DFT-r2SCAN gives ordered AlAs0.2Sb0.8 (Imm2) a V/N of 28.1 A^3/atom.
OFR2 gives MgCdVO4 (Cm) a V/N of 12.2 A^3/atom.
r²SCAN+rVV10 predicts that HfGaS (P4/nmm) has a V/N of 17.2 A^3/atom.
CHGNet 0.3.0 (machine-learned potential) predicts that ErAuCu4 (F-43m) (under biaxial strain of -2.4% in the (001) plane) has a V/N of 14.7 A^3/atom.
DFT-r2SCAN predicts that Föppl-structure LiO (under biaxial strain of +0.8% in the (10-10) plane) has a V/N of 8.0 A^3/atom. Experimentally, unstrained LiO (P63/mmc) has a volume of 8.47 Å³/atom (diffraction).
MS-PBEl gives hcp Ti a V/N of 17.4 A^3/atom. In experiments on it, the volume is 17.64 Å³/atom (diffraction).
DFT (LDA) gives NaNCO (R3m) (external pressure of 10 GPa) a V/N of 10.7 A^3/atom. Measurements on NaNCO (R3m) at ambient pressure find a volume of 13.93 Å³/atom (diffraction).
MACE-MPA-0 (machine-learned potential) predicts that L12 FePt3 (+1.5% [110] uniaxial strain) (remark: not the ground state) has a V/N of 15.0 A^3/atom. Measurements on unstrained FePt3 (Pm-3m) find a volume of 14.42 Å³/atom (diffraction).